MgSiAs₂ (space group P3m1, trigonal), (112̄0) facet, 4.0 Å thin film by PBEsol -> mean distance to the nearest neighbour 2.337 Å, distance between the film's outermost nuclei 3.063 Å, shortest distance between two atoms 2.254 Å
HfZrO₂STe (space group P2₁, monoclinic) by MACE-MPA-0 (machine-learned potential) -> bulk modulus 111 GPa
CrTiCN (space group R3m), W substituting for Ti, under +2% of biaxial strain in the (0001) plane, 25% W by PBEsol (remark: not the ground state; doubtful) -> density of states within about 0.4 eV of the Fermi level 0.554 states/eV per atom, spin polarisation near the Fermi level 30.88 %
Ca₃Ag₃AsP₂ (space group P6̄2m, hexagonal) by PET-MAD-S 1.6 (machine-learned potential) -> elastic Debye temperature 340.9 K
WMoO6 (space group Pm) by r2SCAN (remark: doubtful) -> hole mass (harmonic mean over directions) 1.742 m_e
Pd₄Se₃S₅ (space group R3, rhombohedral) by PET-OMat-S (machine-learned potential) -> shear modulus (Hill average) 11.65 GPa, Young's modulus (Hill average) 33.42 GPa, highest zone-centre vibration of the computed cell 426.4 cm⁻¹, Poisson's ratio (Hill average) 0.435, longitudinal speed of sound in a polycrystal 4.074 km/s, transverse speed of sound in a polycrystal 1.384 km/s
Ga₃AlO₆ (space group R3, rhombohedral), Ge_Al center, substitution level 1/4 by MACE-MPA-0 (machine-learned potential) -> substitution energy 3.95 eV
rhombohedral InSe, 2D sheet, thickness of 3 layers by r2SCAN+D3(BJ) -> ionization energy 5.76 eV
GaBP₂ (space group P3m1, trigonal), (112̄0) facet, 8.8 Å thin film by PBE+D3(BJ) (remark: doubtful: it includes the strain energy of another functional's geometry) -> surface energy 0.69 J/m2
Ta2O5 (space group Pmmn), (010) surface, 13.0 Å film by PBEsol -> calculated smallest direct gap 1.932 eV; vs measured: bulk Ta2O5 (Amm2): band gap 4.0 eV (powder, diffuse reflectance)
PtPdSi₂ (space group Pmn2₁, orthorhombic), neutral Va_Si center (site 2 of 2), simulation box of 32 atoms by PBEsol -> density of states within about 0.4 eV of the Fermi level 0.249 states/eV per atom
K₂PtH₄ (space group I4/mmm, tetragonal) by HSE06@PBE -> calculated band gap 3.83 eV